compound	space group	system	method	remark	result	lab value
Sn2HgC3N6	C2/m, no. 12	-	r²SCAN	-	ρ_calc 4.517 g/cc; mean nearest-neighbor separation 1.464 Å; a-axis lattice constant 6.407 Å; unit cell dimension b 13.02 Å; c-axis length 5.547 Å; conventional unit cell angle β 117.5 degrees	-
CaGe2Te3	Immm, no. 71	-	GGA-PBEsol	-	reciprocal of the direction-averaged inverse hole effective mass 0.093 m_e	-
C4H14F2CoN2O6	P2_1/c, no. 14	-	HSE	-	max. atomic spin moment m_s 2.740 Bohr magnetons	-
Cs2NaNF6	Fm-3m	at 6 GPa	r2SCAN+D4+SOC	doubtful	reciprocal of the direction-averaged inverse hole effective mass 6.685 m_e	-
YSc2Ga2N5	I4/mmm	on the lattice of YSc2In2N5	r2SCAN+rVV10	-	computed band gap E_g 0.0 eV	-
NbMoW2Ru4Co8	I4mm, no. 107	-	OFR2	-	density of states N(E) averaged over approximately E_F ± 0.4 eV 0.857 states/eV per atom	-
Na3NbSe2Te2	Fmm2	-	PET-OMat-S (machine-learned potential)	-	incompressibility 17 GPa	-
rock salt zirconium nitride	-	-	GGA-PBEsol	-	incompressibility 271 GPa	bulk modulus = 216 GPa (single crystal, from measured single-crystal elastic constants)